Computed values

Crystal  Space group  System  measured  Method  Net moment [μB per atom]
rhombohedral Cu4V3MnO8  R-3m, #166  -  -  r²SCAN  0.10
NiAu  R-3m  -  -  PBEsol  0.16
tetragonal Fe3Co2Ni  P4/mmm, #123  -  -  WC  2.07
tetragonal ferrous oxide  I-4m2, #119  -  -  LDA  0.00
tetragonal BeFeNi2  P4/mmm, #123  -  -  optB88-vdW  0.78
tetragonal La2ZnVO6  P4/mmm, #123  -  -  PBE  0.09
tetragonal PtMn  P4/mmm, #123  pressure: 10 GPa, input structure: P4/mmm  -  PBE  2.16
Dy2Hf2O7 pyrochlore  -  uniaxial strain ∥ [110]: +0.5%  -  PBEsol  0.91
monoclinic KFeV2O7  P2/c, #13  -  -  r²SCAN  0.00
hexagonal WVSe2Te2  P-6m2, #187  -  -  rev-vdW-DF2  0.16
nickel monoxide  -  2D slab, in-plane εxx = εyy = +1%  -  PBE  0.57
tetragonal Ba2GeMoO6  P4/mmm, #123  -  -  PBEsol  0.00
orthorhombic BaCr3O7  Pmmn, #59  -  -  r²SCAN  0.55
monoclinic MnP2O7  P21, #4  -  -  r²SCAN  0.30
orthorhombic BaEuAl8  Cmmm, #65  -  -  HSE06  0.73
MnSe  I-4m2  -1.2% biaxial strain in the (110) plane  -  PBE  0.00
trigonal Fe2Ni  P-3m1, #164  -0.75% equibiaxial strain in (10-10)  -  PBEsol  1.85
monoclinic Fe3Se4  C2/m  spins ferromagnetic  Fe3Se4 (C2/m): saturation moment per atom 0.09857 μB (experimental value quoted from Adachi 1961)  HSE06  1.14
tetragonal Ca2FeNbO6  P4/mmm, #123  -  -  r²SCAN  0.44
AgCrO2  C2/m  on the lattice of NaCrO2  -  RPBE  0.00
monoclinic VTiTe4  P2/m, #10  -  -  PBE  0.24
BaFeF4  Cmc21  spins alternating (001) planes  -  WC  0.00
rhombohedral YFe3  R-3m, #166  +1.6% equibiaxial strain in (0001)  unstrained YFe3 (R-3m): saturation moment per atom 1.25 μB  PBEsol  1.42
Li6MnCl8  Fm-3m  -  -  PW91+U  0.33